{"formula": "InLi₂Rh", "sg": "F-43m, No. 216", "xc": "vdW-DF-cx", "volume [Å³ per atom]": 16}
{"formula": "wurtzite copper(I) chloride", "sg": "P6₃mc, No. 186", "xc": "PBEsol", "volume [Å³ per atom]": 19, "measured": "volume = 21.25 Å³/atom (diffraction)"}
{"formula": "cubic magnesium silicide", "case": "+3% [111] uniaxial strain", "xc": "RPBE", "volume [Å³ per atom]": 22, "measured": "unstrained Mg2Si (Fm-3m): volume = 21.34 Å³/atom (diffraction)"}
{"formula": "silver bismuth sulfide", "sg": "R-3m, No. 166", "xc": "PET-OMAD-S (machine-learned potential)", "volume [Å³ per atom]": 21, "measured": "AgBiS2 (P-3m1): volume = 22.79 Å³/atom (diffraction)"}
{"formula": "cubic Laves phase Pt₂Sr", "xc": "r2SCAN", "volume [Å³ per atom]": 20}
{"formula": "sodium", "sg": "P6₃/mmc, No. 194", "xc": "RPBE", "volume [Å³ per atom]": 39, "measured": "volume = 37.81 Å³/atom (5 K, diffraction)"}
{"formula": "ordered AlSb₀.₇₅P₀.₂₅", "sg": "P-43m, No. 215", "xc": "PBE+D3(BJ)", "volume [Å³ per atom]": 27}
{"formula": "AgAl", "sg": "I41/amd", "xc": "PBEsol", "volume [Å³ per atom]": 16, "measured": "AgAl (R-3m): volume = 17.18 Å³/atom (diffraction)"}
{"formula": "sodium hexafluoroantimonate", "sg": "Fm-3m, No. 225", "case": "under 2.5 GPa pressure", "xc": "PET-OMat-S (machine-learned potential)", "volume [Å³ per atom]": 17, "measured": "NaSbF6 (Fm-3m) at ambient pressure: volume = 17.13 Å³/atom (diffraction)"}
{"formula": "rock-salt zinc oxide", "xc": "PBEsol+D3(BJ)", "volume [Å³ per atom]": 10, "measured": "ZnO (P63mc): volume = 11.90 Å³/atom (293 K, diffraction)"}
{"formula": "AsCu₂", "sg": "P4/nmm, No. 129", "xc": "PBEsol", "volume [Å³ per atom]": 14, "measured": "volume = 14.21 Å³/atom (diffraction)"}
{"formula": "ordered Sn₀.₅Ge₀.₅", "sg": "Pmma, No. 51", "xc": "PBEsol", "volume [Å³ per atom]": 29}
{"formula": "rock-salt yttrium monoselenide", "xc": "PBEsol", "volume [Å³ per atom]": 23, "measured": "volume = 23.19 Å³/atom (diffraction)"}
{"formula": "AlCoCu₂", "sg": "P4/mmm, No. 123", "xc": "PBEsol", "volume [Å³ per atom]": 11}
{"formula": "CPVW", "sg": "R3m, No. 160", "xc": "PBEsol", "volume [Å³ per atom]": 12}
{"formula": "Al₃N₂P", "sg": "P3m1, No. 156", "xc": "PET-OMAD-S (machine-learned potential)", "volume [Å³ per atom]": 13}